HSE gives HgPbSeTe (space group P3m1) (remark: doubtful: the gap is so narrow that the bands may be crossed or inverted) a calculated smallest direct gap of 0.402 eV. HSE06@PBE predicts that Sn2GeSiO8 (space group I-4) has a calculated smallest direct gap of 2.982 eV. HSE06@PBE gives SnHfO4 (space group Cmmm) (+2% [100] uniaxial strain) a calculated smallest direct gap of 3.769 eV. GGA-PBE gives LaLuNb2O8 (space group I-4) a calculated smallest direct gap of 3.963 eV. HSE06@PBE gives GeSi2O6 (space group C2) (-0.8% uniaxial strain along [001]) a calculated smallest direct gap of 6.691 eV. r²SCAN+rVV10 gives GaInSe2 (space group P63mc) a calculated smallest direct gap of 0.922 eV. r²SCAN predicts that Mg2Na2CS (space group P4mm) has a calculated smallest direct gap of 1.349 eV. GW (G0W0@PBEsol) predicts that ZnMgO2 (space group R-3m) (uniaxially strained by -3% along [0001], zero transverse strain) has a calculated smallest direct gap of 5.260 eV. Experiment gives ZnMgO2 (alloy, P63mc) a band gap of 4.5 eV (film).